According to BEEF-vdW, V<sub>Zn</sub><sup>×</sup> (8-fold site) in Sc<sub>3</sub>Pt<sub>2</sub>Zn<sub>9</sub> (space group C2/m) (28-atom cell, from the pure elements) (remark: doubtful: it includes the strain energy of another functional's geometry) has a defect formation energy of 0.30 eV.
At the B1WC level, LaYSn<sub>2</sub>Sb<sub>2</sub>O<sub>12</sub> (space group P31m) shows a calculated band gap of 3.43 eV.
According to PBEsol+D3(BJ), V<sub>O</sub><sup>×</sup> (3-fold site) in alumina (Al<sub>2</sub>O<sub>3</sub>) (space group Cm) (30-atom cell, O-rich) (remark: doubtful: it includes the strain energy of another functional's geometry) has a defect formation energy of 6.70 eV.
According to rVV10, Ge<sub>Al</sub> in PdNi<sub>4</sub>AlP (space group P4/mmm) (1 in 4) (remark: doubtful: it includes the strain energy of another functional's geometry) has a substitution energy of 1.40 eV.
According to DFT (r2SCAN), Cu<sub>Ga</sub> in TlSe-type In<sub>0.5</sub>Ga<sub>0.5</sub>Te (1 in 8) has a lattice constant a of 8.345 Å, a lattice constant c of 6.847 Å, a mean distance from the doped site to its 4 nearest neighbours of 2.658 Å and a change in volume per atom of -3.763 %.
At the SG4 level, TaW<sub>7</sub> (space group P-4m2) shows a volume of 16.2 Å³/atom.
According to r²SCAN+D3(BJ), the (100) Hf<sub>5</sub>C<sub>4</sub>N surface (space group C2/m) (9.4 Å film) has a density of states within about 0.2 eV of the Fermi level of 0.429 states/eV per atom.
At the HISS level, In<sub>Ge</sub> (site 1 of 4) in Ni<sub>6</sub>PtGe<sub>4</sub> (space group P3m1) (1 in 12) shows a density of states within about 0.4 eV of the Fermi level of 0.279 states/eV per atom.
At the vdW-DF-cx level, Bi substituting for Ti in Ti2NAs (space group P63/mmc) (1 in 16) shows a density of states within about 0.4 eV of the Fermi level of 0.428 states/eV per atom.
At the DFT (r2SCAN) level, trigonal KLi2LuSb2 (space group P-3m1) shows a calculated band gap of 0.96 eV.
According to hybrid DFT (HSE06), the (010) SnTiO<sub>3</sub> surface (space group P2<sub>1</sub>/m) (3.7 Å film) has a calculated band gap of 3.98 eV. Experimentally, bulk SnTiO3 (R-3) has a band gap of 1.82 eV (powder, diffuse reflectance).
At the SG4 level, Nb<sub>5</sub>GaSb<sub>2</sub> (space group C2/c) shows a density of states within about 0.4 eV of the Fermi level of 0.578 states/eV per atom.